First-principles data

Formula; Symmetry; Case; Functional; Remark; Result; experiment
N2S7; P-1; -; rev-vdW-DF2; -; heat of formation 0.23 eV/atom; -
C3H9ClPb; P21/m, no. 11; -; rVV10; -; heat of formation -0.17 eV/atom; -
Cu2HgGeTe4; Ama2, no. 40; -; PET-MAD-S 1.6 (machine-learned potential); -; volume 29.0 Å³ per atom; -
Pu2SOH2; P-4m2, no. 115; -; r²SCAN; -; volume 16.4 Å³ per atom; -
Nb3MoAl2B2; P3m1, no. 156; -; HSE06; -; heat of formation -0.50 eV/atom; -
Y2Ga2Se; R-3m; +3% biaxial strain in the (0001) plane; r²SCAN; -; "unit cell dimension a 4.233 Å; c 22.37 Å; calculated density 5.686 g/cm³; average nearest-neighbor distance ⟨d_NN⟩ 2.795 Å; minimum first-shell coordination distance d_min of Ga 2.519 Å; longest Ga bond length in the first coordination shell 2.519 Å"; -
Ni2Se3; R-3, no. 148; -; PET-OMat-S (machine-learned potential); without LO-TO splitting; highest-frequency Γ mode without LO–TO splitting 239 cm⁻¹; -
La2PdAuO6; R-3, no. 148; -; SevenNet-l3i5 (machine-learned potential); -; "second-order elastic constant C11 143.2 GPa; second-order elastic constant C12 160.3 GPa; second-order elastic constant C13 75.83 GPa; second-order elastic constant C33 129.5 GPa; second-order elastic constant C44 -23.86 GPa"; -
Sr2TaNbN2O4; P4bm, no. 100; -; r²SCAN; -; "directionally averaged hole effective mass (harmonic mean) 0.528 m₀; ΔE vs. I4 order -0.054 meV/atom"; -
In2B4PSb5; P3m1, no. 156; (0001) in-plane biaxial strain of +0.75%; r²SCAN+rVV10; -; "unit cell dimension a 3.509 Å; c 24.47 Å; calculated density 5.808 g/cm³; average nearest-neighbor distance ⟨d_NN⟩ 2.306 Å; minimum first-shell coordination distance d_min of B 2.095 Å; longest B bond length in the first coordination shell 2.351 Å"; -
L10 FeAu; -; -; r²SCAN; -; "density of states N(E) averaged over approximately E_F ± 0.2 eV 0.571 states/eV per atom; spin polarisation of the electronic states near the Fermi level -57.59 %; largest local magnetic moment (spin contribution) 3.160 μ_B"; FeAu (P4/mmm): ordered moment = 2.5 μB (film, for Fe)
Hf3S4SeTe; P3m1, no. 156; (0001) in-plane biaxial strain of -0.8%; r²SCAN+D3(BJ); -; "density of states N(E) averaged over approximately E_F ± 0.2 eV 0.178 states/eV per atom; total energy per atom referenced to zero strain 1.340 meV/atom; mean in-plane stress σ_∥ (positive = tensile) -1.082 GPa"; -
VCo2; Immm, no. 71; -; PBEsol+SOC; -; "density of states N(E) averaged over approximately E_F ± 0.2 eV 1.431 states/eV per atom; largest local magnetic moment (spin contribution) 0.769 μ_B; largest magnitude of the atomic orbital moment μ_L 0.038 μ_B"; -
Ca3Ag3SbP2; P-6, no. 174; -; GGA-PBEsol; doubtful; "relative permittivity ε_r (electronic contribution, averaged over directions) 24.34; directionally averaged long-wavelength refractive index 4.934"; -
PbSnS2; P21/m, no. 11; -; GW (G₀W₀@HSE06); -; calculated minimum vertical band gap 1.254 eV; -
HfCoCu4; F-43m, no. 216; -; r²SCAN; -; "density of states N(E) averaged over approximately E_F ± 0.2 eV 0.599 states/eV per atom; spin polarisation of the electronic states near the Fermi level -23.27 %; largest local magnetic moment (spin contribution) 1.770 μ_B"; -
YbPd2Pt; P4/mmm, no. 123; (001) in-plane biaxial strain of -1.6%; r²SCAN; -; "total energy per atom referenced to zero strain 5.317 meV/atom; mean in-plane stress σ_∥ (positive = tensile) -3.023 GPa"; -
RuCuAl3; I4mm, no. 107; -; r²SCAN-L; -; density of states N(E) averaged over approximately E_F ± 0.2 eV 0.251 states/eV per atom; -
ScSiGe; Cmcm, no. 63; -; PET-OMat-S (machine-learned potential); -; "Voigt–Reuss–Hill shear modulus 44.61 GPa; Young's modulus E in the Hill approximation 112.6 GPa; Hill-averaged Poisson ratio 0.262; aggregate compressional wave velocity V_P 5.532 km/s; aggregate shear-wave velocity V_S 3.142 km/s; θ_D from the mean sound velocity 398.0 K"; -
LaTlSeTe; P-6m2, no. 187; -; r²SCAN; -; B_0 36 GPa; -
LaTaN2O; Fmmm, no. 69; (001) in-plane biaxial strain of +1.5%; HSE06; -; volume 13.3 Å³ per atom; -
ScAuSnS3; Cmcm, no. 63; lattice fixed to that of YAuSnS3; r²SCAN; -; directionally averaged hole effective mass (harmonic mean) 0.337 m₀; -
cubic KTaO3; -; initialized in the P4mm phase; DD-r²SCANH; -; calculated minimum vertical band gap 4.669 eV; smallest direct gap = 4.35 eV (single crystal, spectroscopic ellipsometry)
BaAu2HfS4; I222, no. 23; -; GGA-PBEsol; -; volume 24.8 Å³ per atom; -
C2H9N11O8; C2/c, no. 15; at 1.5 GPa; LDA; doubtful; average electron effective mass 5.33 m₀; -
Cd4Hg2SeSTe4; C222; +1% biaxial strain in the (001) plane; Stillinger-Weber (force field); -; "total energy per atom referenced to zero strain 1.321 meV/atom; mean in-plane stress σ_∥ (positive = tensile) 0.674 GPa"; -
ordered Cd0.25Hg0.75Te; I-42m, no. 121; (100)-plane biaxial strain: +2%, cell clamped out of plane; r²SCAN; -; "average nearest-neighbor distance ⟨d_NN⟩ 2.881 Å; minimum first-shell coordination distance d_min of Hg 2.884 Å; longest Hg bond length in the first coordination shell 2.885 Å"; -
Sr2AsCl; R-3m, no. 166; -; SevenNet-l3i5 (machine-learned potential); without LO-TO splitting; highest-frequency Γ mode without LO–TO splitting 160 cm⁻¹; -
Cd2LaRh; Cmcm, no. 63; lattice fixed to that of Mg2LaRh; PBEsol+DMFT; -; "highest long-lived on-site d-electron moment in the paramagnetic (PM) phase 0.034 μ_B; max. d-shell μ_inst 1.078 μ_B; quasiparticle mass renormalisation 1.037"; -
C4H9AsO4S; Pc, no. 7; -; r²SCAN+D4; -; directionally averaged hole effective mass (harmonic mean) 1.692 m₀; -
Si9C7; R3m; at 2 GPa; r²SCAN+rVV10; doubtful; density of states N(E) averaged over approximately E_F ± 0.4 eV 0.211 states/eV per atom; -
Cd3S2Te; P63mc, no. 186; -; Stillinger-Weber (force field); -; volume 27.6 Å³ per atom; -